Within PET-MAD-S 1.6 (machine-learned potential), orthorhombic BaSrSn$_2$Se$_6$ (Imm2) is found to have an atomic volume of 29.0 Å3/atom.
tetragonal Ru$_5$Cu$_2$Al$_7$ (P4/mmm) ((001) in-plane biaxial strain of +0.8%) was studied in r²SCAN, where its atomic volume equals 13.3 Å3/atom.
Within GGA-PBE, ZrSi3O8 (R3m) (at 1 GPa) is found to have an atomic volume of 20.0 Å3/atom.
Within SCAN, Ru4HfTaSi4 (P4/mmm) is found to have an atomic volume of 14.8 Å3/atom.
Within MACE-MPA-0 (machine-learned potential), AlCu (P-6m2) (+1% uniaxial strain along [1-100]) is found to have an atomic volume of 13.6 Å3/atom. In the lab, unstrained AlCu (C2/m) shows a volume of 14.03 Å³/atom (diffraction).
orthorhombic Mg$_3$ZnS$_3$Se (Pmm2) ((001) in-plane biaxial strain of -1%) was studied in WC, where its atomic volume equals 22.7 Å3/atom.
Within GGA-PBEsol, trigonal In$_2$GaAlN$_4$ (P3m1) ((0001) in-plane biaxial strain of -0.8%) is found to have an atomic volume of 13.0 Å3/atom.
rhombohedral TaGe$_2$Sb (R3m) ((0001) in-plane biaxial strain of +2%) was studied in r²SCAN, where its atomic volume equals 21.4 Å3/atom.
cubic TiPd$_2$Ag (Fm$\bar{3}$m) was studied in PET-OMAD-S (machine-learned potential), where its atomic volume equals 15.3 Å3/atom.
AuInSeTe (P3m1) (at 8 GPa) was studied in GGA-PBE, where its atomic volume equals 27.5 Å3/atom.
Within GFN1-xTB (tight binding), Ga6AlAs6Sb (Cm) (at 4 GPa) is found to have an atomic volume of 22.9 Å3/atom.
orthorhombic LaYHf$_2$O$_7$ (Imma) ((100) in-plane biaxial strain of +1%) was studied in SevenNet-l3i5 (machine-learned potential), where its atomic volume equals 14.0 Å3/atom.
Within GGA-PBEsol, tetragonal AgCuGa$_2$Se$_4$ (I$\bar{4}$) ((001) in-plane biaxial strain of +2%) is found to have an atomic volume of 23.3 Å3/atom.
CuAu-ordered Al$_{0.5}$Ga$_{0.5}$N was studied in GGA-PBE, where its atomic volume equals 11.2 Å3/atom.
Within r2SCAN+D3(BJ), monoclinic Bi$_2$Sc$_4$SeTe$_8$ (Cm) is found to have an atomic volume of 31.2 Å3/atom.
Within rigid-ion Morse (force field), orthorhombic ordered Mg$_{0.25}$Zn$_{0.75}$O (Pmm2) ((001) in-plane biaxial strain of -0.75%) is found to have an atomic volume of 11.7 Å3/atom.
Within PET-OMat-S (machine-learned potential), monoclinic GeSiCSn (Pm) ((010) in-plane biaxial strain of -1.5%) is found to have an atomic volume of 18.5 Å3/atom.
Within PET-OMat-S (machine-learned potential), monoclinic ordered In$_{0.75}$Ga$_{0.25}$P (Cm) ((001) in-plane biaxial strain of +1.5%) is found to have an atomic volume of 25.5 Å3/atom.
InN (indium nitride) (under 3 GPa) was studied in GGA-PBE, where its atomic volume equals 15.7 Å3/atom. In experiments on InN (P63mc) at ambient pressure, the volume is 15.39 Å³/atom (diffraction).
Within PET-OMat-S (machine-learned potential), KBr (P63/mmc) is found to have an atomic volume of 46.5 Å3/atom. As measured, KBr (Fm-3m) has a volume of 35.69 Å³/atom (diffraction).
Within rigid-ion Morse (force field), tetragonal ordered Zr$_{0.25}$Ti$_{0.75}$O$_2$ (P$\bar{4}$m2) is found to have an atomic volume of 12.2 Å3/atom.
D019 trititanium aluminide was studied in r2SCAN+rVV10, where its atomic volume equals 16.4 Å3/atom. In experiments on Ti3Al (P63/mmc), the volume is 16.72 Å³/atom (300 K, diffraction).
Within GGA-PBEsol, monoclinic MoNi$_3$Ge$_2$Si$_2$ (Pm) is found to have an atomic volume of 13.3 Å3/atom.
Within GGA-PBEsol, trigonal W$_2$MoO$_9$ (P$\bar{3}$m1) ([0001] axis strained uniaxially by +3%) is found to have an atomic volume of 13.8 Å3/atom.
Within MACE-MPA-0+D3(BJ) (machine-learned potential), trigonal ordered MgS$_{0.5}$Te$_{0.5}$ (P3m1) ((11$\bar{2}$0) in-plane biaxial strain of +1%) is found to have an atomic volume of 27.8 Å3/atom.
In (Cmme) (at 1 GPa) was studied in CHGNet 0.3.0 (machine-learned potential) (remark: doubtful), where its atomic volume equals 26.9 Å3/atom. In experiments on In (I4/mmm) at ambient pressure, the volume is 26.14 Å³/atom (diffraction).
α-cobalt(II) sulfate was studied in r²SCAN, where its atomic volume equals 11.0 Å3/atom. When CoSO4 (Pnma) is measured, the volume is 11.45 Å³/atom (diffraction).
Within rev-vdW-DF2, monoclinic Ti$_2$Sn$_2$S$_5$Se$_3$ (Pm) ([100] axis strained uniaxially by -1.6%) is found to have an atomic volume of 22.2 Å3/atom.
Within PET-OMat-S (machine-learned potential), monoclinic YIn$_2$N$_3$ (C2/c) is found to have an atomic volume of 13.6 Å3/atom.
YSc2InN4 (I-4m2) was studied in DFT-LDA, where its atomic volume equals 12.1 Å3/atom.
tetragonal RuO$_2$ (ruthenium(IV) oxide) (I4$_1$/amd) was studied in MACE-MPA-0 (machine-learned potential), where its atomic volume equals 12.5 Å3/atom. In experiments on RuO2 (P42/mnm), the volume is 10.46 Å³/atom (diffraction).
Janus SnSSe (P3m1) (-0.5% biaxial strain in the (0001) plane) was studied in PBE+D3(BJ), where its atomic volume equals 23.9 Å3/atom.